Computed values

| compound | symmetry | case | method | remark | atomic volume [Å³/atom] | lab value |
|---|---|---|---|---|---|---|
| rhombohedral Al$_3$As$_7$Ga$_2$Sb$_2$ | No. 160 | - | PET-MAD-S 1.6 (machine-learned potential) | - | 25.7 | - |
| orthorhombic ordered Cs$_{0.2}$K$_{0.8}$Cl$_{0.2}$I$_{0.8}$ | No. 71 | - | DFT-PBEsol | - | 42.6 | - |
| tetragonal Ca$_4$GeTe$_5$ | No. 79 | - | DFT (r2SCAN) | - | 31.8 | - |
| Mo2AuC | R3m | - | rev-vdW-DF2 | - | 13.8 | - |
| tetragonal ordered AlP$_{0.25}$As$_{0.5}$Sb$_{0.25}$ | No. 111 | +2.4% uniaxial strain along [110] | DFT (r2SCAN) | - | 24.1 | - |
| tetragonal MoNb$_7$ | No. 139 | - | PET-MAD-S 1.6 (machine-learned potential) | - | 17.9 | - |
| trigonal Hf$_2$PtS$_6$ | No. 164 | +2% uniaxial strain along [11-20] | rVV10 | - | 21.8 | - |
| trigonal CdS$_4$Se$_2$Zn$_5$ | No. 156 | at 2 GPa | DFT (LDA) | - | 20.1 | - |
| monoclinic N$_3$Nb$_3$PTa | No. 8 | - | hybrid DFT (HSE06) | - | 11.9 | - |
| orthorhombic AlN$_4$Sc$_2$Y | No. 47 | - | hybrid DFT (HSE06) | - | 11.4 | - |
| cubic perovskite CsMgCl3 | Pm-3m | at 1 GPa | DFT (r2SCAN) | - | 25.5 | - |
| orthorhombic BCr | - | - | rev-vdW-DF2 | - | 8.3 | volume = 8.55 Å³/atom (diffraction) |
| monoclinic ordered Y$_2$Co$_2$In$_{0.5}$Ga$_{0.5}$ | No. 12 | - | DFT (r2SCAN) | - | 19.4 | - |
| rhombohedral ordered In$_{0.75}$Al$_{0.25}$As$_{0.25}$Sb$_{0.75}$ | No. 160 | - | HISS | - | 31.3 | - |
| tetragonal InLuScZn | No. 139 | +3% biaxial strain in the (110) plane | HISS+SOC | - | 22.3 | - |
| cubic Ce$_3$CrN | No. 221 | - | DFT (r2SCAN) | doubtful | 24.3 | - |